DFT results

marcasite-type ruthenium diantimonide [Pnnm, orthorhombic] (-1.2% equibiaxial strain in (001)) was studied in SCAN, where its average volume per atom equals 21 Å³ per atom. In experiments on unstrained RuSb2 (Pnnm), the volume is 21.05 Å³/atom (diffraction).

ordered In0.75Ga0.25P [Amm2, orthorhombic] (6 GPa) was studied in PET-OMat-S+D3(BJ) (machine-learned potential), where its average volume per atom equals 22 Å³ per atom.

Ga3N4Y [Cm, monoclinic] was studied in MACE-MPA-0 (machine-learned potential), where its average volume per atom equals 13 Å³ per atom.

Within PBEsol, pyrochlore lanthanum dititanate is found to have an average volume per atom of 13 Å³ per atom. When La2Ti2O7 (P21) is measured, the volume is 12.65 Å³/atom (diffraction).

Within PBEsol, GeN4Si2 [Pm, monoclinic] (4.5 GPa) is found to have an average volume per atom of 11 Å³ per atom.

PtTl4 [Im-3m, cubic] (2 GPa) was studied in LDA, where its average volume per atom equals 26 Å³ per atom.

ordered Cd0.5Zn0.5Te [R3m, rhombohedral] (-0.75% equibiaxial strain in (0001)) was studied in PBEsol, where its average volume per atom equals 31 Å³ per atom.

MgO3Zn2 [P3m1, trigonal] (-1.5% equibiaxial strain in (10-10)) was studied in PBE, where its average volume per atom equals 12 Å³ per atom.

Within PBEsol, ordered In0.5Al0.5Sb [P-4m2, tetragonal] (4 GPa) is found to have an average volume per atom of 30 Å³ per atom.

Within PBE, Cd3Pb [R-3m, rhombohedral] is found to have an average volume per atom of 26 Å³ per atom.

Within PET-OMat-S (machine-learned potential), AgGe2Y2 [P4/mbm, tetragonal] is found to have an average volume per atom of 22 Å³ per atom.

Within PBE, ordered InGa0.5Al0.5Se3 [P-6m2, hexagonal] is found to have an average volume per atom of 26 Å³ per atom.

Within r²SCAN+rVV10, Bi2GeTe4 [R3m, rhombohedral] (+1.5% equibiaxial strain in (0001)) is found to have an average volume per atom of 33 Å³ per atom. Experiment gives unstrained Bi2GeTe4 (R-3m) a volume of 29.61 Å³/atom (diffraction).

tungsten(IV) sulfide (WS2) [P63/mmc, hexagonal] (+4.5% equibiaxial strain in (0001)) was studied in SevenNet-l3i5+D3(BJ) (machine-learned potential), where its average volume per atom equals 19 Å³ per atom. In the lab, unstrained WS2 (P63/mmc) shows a volume of 17.68 Å³/atom (diffraction).

tetragonal tungsten silicide [I4/mmm, tetragonal] (-2.4% equibiaxial strain in (001)) was studied in WC, where its average volume per atom equals 13 Å³ per atom. In experiments on unstrained WSi2 (I4/mmm), the volume is 13.48 Å³/atom (diffraction).

K3NbSe9Ta2 [P4/mmm, tetragonal] was studied in r²SCAN+D3(BJ)-ATM, where its average volume per atom equals 26 Å³ per atom.